Calculated properties

Q: What does rev-vdW-DF2 give for a two-dimensional crystal of SrBiS2F?
A: The computed widest gap near the Fermi level is 0.899 eV and the computed gap between filled and empty levels is 0.899 eV.

Task: estimate the PBE+D3(BJ) result for a neutral V(N) center in wurtzite GaN (P63mc) (36-site supercell, μ_Ga at the Ga-rich limit) (remark: doubtful: it includes the strain energy of another functional's geometry).
Answer: formation energy 2.77 eV

Task: estimate the LDA result for a two-dimensional crystal of MoSSe.
Answer: electron effective mass 0.49 electron masses

Task: estimate the PBEsol result for a (100)-oriented Si3GeSn2 surface (I-4m2) (8.3 Å thick hydrogen-passivated film).
Answer: ionization energy 4.48 eV

Task: estimate the PBEsol result for ZnTe (P6422).
Answer: computed smallest direct gap 0.451 eV
Experimentally, ZnTe (F-43m) has a band gap of 2.26 eV (bulk).

Q: What does PBEsol give for the (0001) surface of GaAlO3 (R-3) (17.7 Å film)?
A: The surface energy is 1.12 J/m².

Q: What does PBE give for an Al(B) center in a sheet of BN (1/16 substitution) (remark: doubtful)?
A: The ionization energy is 5.83 eV.

Task: estimate the rev-vdW-DF2 result for a neutral H(i) center in hexagonal graphite (C) (36-site supercell).
Answer: largest shift of a host atom 0.271 Å

Q: What does PBE give for a (001)-oriented Li2MnCoAs2 surface (P-4m2) (d_slab = 18.7 Å) (remark: doubtful)?
A: The mean distance to the nearest neighbour is 2.503 Å, the distance between the film's outermost nuclei is 16.48 Å and the shortest distance between two atoms is 2.395 Å.

Q: What does r2SCAN give for a (11-20)-oriented RbBa2PCl2 surface (P-6m2) (d_slab = 8.9 Å) (remark: doubtful: it includes the strain energy of another functional's geometry)?
A: The surface energy is 0.45 J/m².

Task: estimate the LDA (VWN) result for Sn2SeS (P4/mmm) (remark: doubtful: it includes the strain energy of another functional's geometry).
Answer: energy of mixing from SnSe and SnS in the Fm-3m structure 13.98 meV/atom

Q: What does r2SCAN give for a C(N) center (site 1 of 5) in ordered Hf0.2Zr0.6Ti0.2N (R3m) (20% C-doped)?
A: The density of states within about 0.4 eV of the Fermi level is 0.314 states/eV per atom.

Task: estimate the HSE06@PBE result for a (001)-oriented Rb5H4Cl surface (I4/mmm) (d_slab = 6.2 Å).
Answer: computed smallest direct gap 3.657 eV

Task: estimate the AM05 result for a (11-20)-oriented InGaZnO4 surface (R3m) (d_slab = 8.3 Å).
Answer: ionization energy 5.96 eV

Task: estimate the r2SCAN result for YTaO4 (C2/m).
Answer: computed widest gap near the Fermi level 4.226 eV and computed gap between filled and empty levels 4.226 eV
Measurements on YTaO4 (P2/c) find an optical gap of 5.1 eV (at an unstated temperature, from absorption and luminescence, on a powder).

Task: estimate the PET-OMat-S (machine-learned potential) result for a (0001)-oriented corundum-type In2O3 surface (d_slab = 7.3 Å).
Answer: surface energy 0.99 J/m²

Q: What does r2SCAN give for a two-dimensional crystal of PtS2 (P-3m1) (thickness 1 layer)?
A: The ionization energy is 6.65 eV.

Q: What does PBE give for a Se(P) center in ordered GaP0.5As0.5 (P3m1) (1/9 substitution) (remark: doubtful)?
A: The substitution energy is 0.32 eV.

Task: estimate the PET-OMat-S (machine-learned potential) result for RuCoSi2 (P21).
Answer: lowest optical phonon at the zone centre (negative if imaginary) 139.9 cm⁻¹

Task: estimate the PBEsol result for a (100)-oriented FeTeS surface (Pmn21) (d_slab = 7.2 Å) (remark: doubtful).
Answer: computed band gap 0.00 eV

Q: What does MACE-MPA-0 (machine-learned potential) give for Al6PN2As3 (P31m)?
A: The shear modulus (Hill average) is 35.18 GPa, the Young's modulus (Hill average) is 93.95 GPa, the highest zone-centre vibration of the computed cell is 583.0 cm⁻¹, the energy of mixing from Al2PAs and Al2NAs in the P3m1 structure is 19.48 meV/atom, the Poisson's ratio (Hill average) is 0.335 and the Vickers hardness (empirical estimate) is 5.312 GPa.

Task: estimate the PET-MAD-S 1.6 (machine-learned potential) result for TiTaSi4 (F222).
Answer: formation energy -0.51 eV per atom

Task: estimate the LDA result for the (100) surface of YSc2InN4 (I-4m2) (11.6 Å film).
Answer: ionization energy 3.81 eV

Q: What does r2SCAN+D3(BJ) give for In3GaTe4 (Pm)?
A: The lattice constant a is 7.375 Å, the lattice constant b is 4.254 Å, the lattice constant c is 9.129 Å, the density is 5.566 g/cm³, the mean distance to the nearest neighbour is 2.726 Å and the β of the conventional cell is 105.6 °.

Task: estimate the WC result for a two-dimensional crystal of ZrSn2SeS5 (remark: doubtful).
Answer: electron affinity 5.64 eV

Q: What does r2SCAN+rVV10 give for a two-dimensional crystal of CdCl2-type CoCl2 (layer count 3)?
A: The ionization energy is 6.90 eV.

Q: What does PBEsol give for a (0001)-oriented TaCo3 surface (R-3m) (d_slab = 10.3 Å)?
A: The work function is 5.01 eV.

Task: estimate the r2SCAN+D3(BJ) result for the (010) surface of monoclinic NaOH (P21/m) (8.4 Å film).
Answer: ionization energy 4.45 eV

Q: What does r2SCAN+rVV10 give for a neutral Zr vacancy (site 1 of 4) in HfZr4C2N3 (Cm) (30-atom cell, from the pure elements)?
A: The formation energy is 5.42 eV.

Q: What does PBE give for ordered CsI0.25Br0.75 (Im-3m)?
A: The mean electronic relative permittivity is 2.987, the long-wavelength refractive index (mean over directions) is 1.728 and the birefringence (extraordinary less ordinary index) is 0.000.

Q: What does r2SCAN+D4+SOC give for a (101)-oriented Sr2Cu6P5 surface (I4/mmm) (d_slab = 4.1 Å) (remark: doubtful: it includes the strain energy of another functional's geometry)?
A: The surface energy is 1.05 J/m².

Q: What does MACE-MPA-0 (machine-learned potential) give for CoAg (P-6m2) (remark: without LO-TO splitting)?
A: The highest zone-center phonon is 189 cm⁻¹.